Computed values

[r2SCAN] Mo5GeB2 in I4/mcm: mass density = 9.27 g/cm3, energy relative to competing phases = 25 meV/atom, cohesive energy = 5.85 eV/atom, D(EF) = 0.59 per eV per atom
[r2SCAN] SrAu₉Zn₂ in I4₁/amd: net magnetization = 0.00 μ_B/atom
[HSE06] MgCd₁₅O₁₆ in Im3̄m: formation energy from the elements = -1.13 eV/atom
[r2SCAN+rVV10] Ti₆Ni₇Ga₁₆(100) in Fm3̄m, without spin polarization: specific surface energy = 1.77 J/m²
[r2SCAN+rVV10] MnAs₂O₆ in P3̄1m: largest local moment = 4.28 μB, Js = 0.00 T, FM stabilisation energy against the most favourable competing order = -9 meV per magnetic atom
[r2SCAN+rVV10] lanthanum monogermanide (LaGe) in Pnma: volume per atom = 26.6 Å³/atom; vs lab value: LaGe (Cmcm): volume = 26.46 Å³/atom (diffraction)
[r2SCAN] Zr₃PtC in Cmcm: net magnetization = 0.00 μ_B/atom
[DD-r2SCANH with spin-orbit coupling] Sc2SnO5 in C2/c: theoretical band gap Eg = 5.30 eV
[r2SCAN] Mg₄In₅Ga(122) in P1̄: electron work function = 3.82 eV
[an optimally tuned hybrid (PBE-based)] Cu2ZnIn2S5 in Cm: optimally tuned αSR = 27.2 %, spread of the Wannier function used for tuning = 0.61 Å²
[r2SCAN] Dy₂TeS₂ in Immm: hole effective mass in the heaviest direction = 1.81 m₀, energy separation between the highest and second-highest valence bands at the VBM k-point = 0.38 eV, smallest separation ΔE_min to the next band for near-edge hole states = 0.27 eV, absolute VBM offset between spin channels = 0.00 eV
[r2SCAN] Au₈Sc₇NbS₁₆ in C2/m: largest local moment = 1.04 μB, Js = 0.00 T, FM stabilisation energy against the most favourable competing order = -9 meV per magnetic atom